Calculations on In3Sc2N5 (space group R-3m, #166) with DFT (PBE) yield a D_calc of 6.737 g/cc, an average nearest-neighbour interatomic distance of 2.301 Å, a lattice parameter a of 3.294 Å and an average distance from the In site to its 6 nearest neighbors of 2.348 Å.
With EAM (force field), we obtain for Fe2Co2Ni (space group I4mm, #107) (under +2.4% shear between [110] and [001]) an E_strained − E_unstrained of 2.477 meV/atom and a shear component of the stress tensor of 2.916 GPa.
With vdW-DF-cx, we obtain for La4As3 (space group I-43d) (on the lattice of La4Sb3) (remark: doubtful) a DOS near EF (about ±0.4 eV) of 0.965 states/eV per atom.
Calculations on 2H-CuAlO2 (space group P63/mmc) with r2SCAN meta-GGA yield a V/N of 9.9 Å^3/atom. Experiment gives it a volume of 9.99 Å³/atom (diffraction).
With DFT (PBEsol), we obtain for ThGeSe (space group I4/mmm, #139) (same cell size and shape as ThGeTe) a DOS near EF (about ±0.2 eV) of 0.192 states/eV per atom.
With DFT (PBEsol), we obtain for AlAs ((110)-plane biaxial strain: -4.5%, cell clamped out of plane) an E_strained − E_unstrained of 55.58 meV/atom and a mean in-plane stress (negative in compression) of -9.327 GPa.
With DFT (PBEsol), we obtain for tetragonal PbTiO3 (space group P4mm) (remark: without LO-TO splitting) a top zone-centre optical mode of 656 cm-1. Experiment gives it a highest zone-centre phonon of 626.8 cm⁻¹ (tetragonal perovskite, ceramic, 300 K, unpolarised Raman).
Calculations on CdGeNSb (space group P3m1, #156) with PET-OMat-S (machine-learned potential) yield a Hill shear modulus of 21.35 GPa, an aggregate Young's modulus Y (VRH) of 56.61 GPa, an elastic constant C11 of 99.89 GPa, an elastic constant C12 of 37.18 GPa, an elastic constant C13 of 26.36 GPa and an elastic constant C33 of 107.0 GPa.
With MACE-MPA-0 (machine-learned potential), we obtain for Bi2O2Te (space group I4/mmm, #139) a V/N of 20.6 Å^3/atom.
Calculations on Mg2ZrO4 (space group Fd-3m, #227) with rigid-ion Morse (force field) yield a V/N of 12.2 Å^3/atom.
Calculations on Li2O (space group Fm-3m, #225) with MS2 yield a V/N of 8.2 Å^3/atom. Measurements on it find a volume of 8.18 Å³/atom (diffraction).
Calculations on MgCdNF (space group P3m1, #156) ((0001) biaxial strain, ε = +3%) with PET-OMat-S (machine-learned potential) yield an E_strained − E_unstrained of 9.467 meV/atom and a mean in-plane stress (negative in compression) of 2.952 GPa.